Computed values

crystal  symmetry  theory  remark  result  measured
Sr₃Fe₂O₅  Cmmm  HSE  -  maximum spin magnetic moment on a single atom 3.647 Bohr magnetons  Sr3Fe2O5 (Immm): ordered moment = 2.76 μB (for Fe, 1.4 K, neutron powder diffraction)
RuGaCl₆  R3̄  r²SCAN+D3(BJ)  -  maximum spin magnetic moment on a single atom 0.747 Bohr magnetons  -
Rb3ErV2O8  P-3m1  r²SCAN+SOC  not the ground state  maximum spin magnetic moment on a single atom 2.864 Bohr magnetons; magnitude of the largest atomic orbital magnetic moment 0.963 Bohr magnetons  -
NiCu₂Mn₂O₆  R3  PBEsol+SOC  -  maximum spin magnetic moment on a single atom 2.690 Bohr magnetons; magnitude of the largest atomic orbital magnetic moment 0.117 Bohr magnetons  -